Simulation summary

DFT (PBEsol) gives lithium azide (LiN3) (#166) (remark: without LO-TO splitting) a highest optical phonon frequency at Γ of 2277 1/cm. Experiment gives LiN3 (C2/m) a highest zone-centre phonon of 2092 cm⁻¹ (infrared-active asymmetric azide stretch). r2SCAN meta-GGA predicts that PbHgO2 (#166) (remark: without LO-TO splitting) has a highest optical phonon frequency at Γ of 628 1/cm.